First-principles data

crystal & symmetry & system & expt. & method & remark & result \\
\hline
CoCu5 & No. 123 & ε_[001] = +2.25%, uniaxial & - & optB88-vdW & - & magnetization M 0.27 Bohr magnetons per atom \\
MgHgSn2AsP3 & No. 1 & - & - & r2SCAN meta-GGA & - & directional harmonic mean hole mass ⟨1/m_h*⟩⁻¹ 0.189 m0; ω_max(Γ) of the simulation cell 359.5 cm-1; energy of mixing ΔE_mix (reference states: MgHgSn2As4 and MgHgSn2P4, both in space group I-4) 1.911 meV/atom \\
NiPt2Au9 & No. 12 & (001) in-plane biaxial strain of -1.5% & - & r2SCAN meta-GGA & without LO-TO splitting & highest phonon wavenumber at q = 0 (without LO–TO splitting) 169 cm-1 \\
LaAu & Cmcm & - & - & DFT (PBEsol) & - & near-Fermi-level density of states (DOS, window half-width ≈ 0.2 eV) 0.735 states/eV per atom; average electron speed at the Fermi level 4.341 10⁵ m/s; Drude plasma energy ħω_p averaged over directions 4.014 eV; (ρλ)_avg over directions 16.58 10⁻¹⁶ Ω m² \\
AgGaSSe & No. 12 & - & AgGaSSe (alloy, I-42d): band gap = 2.33 eV (nanostructure, UV-vis absorption edge extrapolation) & rVV10 & - & theoretical energy gap 0.00 eV \\
Ba2TlTaO6 & No. 225 & ε_[001] = -0.8%, uniaxial & - & PET-OMat-S (machine-learned potential) & - & minimum optical phonon frequency ω_min at the Γ point (imaginary modes negative) -94.43 cm-1 \\
ordered Ta0.75Nb0.25S2 & No. 166 & - & - & HSE06+D3(BJ) & without LO-TO splitting & highest phonon wavenumber at q = 0 (without LO–TO splitting) 410 cm-1 \\
Ti6Mn3Al2Tl & No. 65 & - & - & r2SCAN meta-GGA & - & minimum optical phonon frequency ω_min at the Γ point (imaginary modes negative) 95.54 cm-1 \\
NbSnSeTe3 & P3m1 & - & - & HSE06 hybrid DFT & - & theoretical energy gap 0.00 eV \\
BaNiCuSi & P63mc & - & - & DFT (PBEsol) & - & near-Fermi-level density of states (DOS, window half-width ≈ 0.2 eV) 0.540 states/eV per atom; Hill shear modulus 29.72 GPa; aggregate Young's modulus Y (VRH) 78.56 GPa; c11 161.5 GPa; c12 60.32 GPa; c13 30.58 GPa \\
Co2Cd2Ge & No. 164 & - & - & TPSS & - & near-Fermi-level density of states (DOS, window half-width ≈ 0.2 eV) 0.764 states/eV per atom \\
Ca3AlGa2Si2NbO14 & No. 5 & ε_[100] = +1%, uniaxial & - & r2SCAN meta-GGA & - & theoretical smallest valence-to-conduction band gap at the same k-point 4.378 eV \\